Computed values

hybrid DFT (HSE06) predicts that Au2Si2Y (I4/mmm) has a volume per atom of 18.3 Å³/atom.

As measured, unstrained InAs (F-43m) has a volume of 27.79 Å³/atom (diffraction). GFN1-xTB (tight binding) gives wurtzite InAs (P63mc) (-1.5% biaxial strain in the (0001) plane) a volume per atom of 27.6 Å³/atom.

mBEEF gives cubic F6MgZr a volume per atom of 15.8 Å³/atom.

DFT (PBEsol) predicts that ordered In0.4Ga0.6P0.8As0.2 (R3m) has a volume per atom of 22.7 Å³/atom.

DFT-LDA gives L11 CuNi (R-3m) a volume per atom of 10.4 Å³/atom.

DFT (r2SCAN) predicts that AsCuNa5Sb (R3m) has a volume per atom of 24.4 Å³/atom.

DFT (PBEsol) predicts that ordered Ga0.8Al0.2P0.2As0.8 (R3m) has a volume per atom of 22.2 Å³/atom.

MACE-MPA-0 (machine-learned potential) gives Br2CaCl4SbTl (C2) a volume per atom of 36.6 Å³/atom.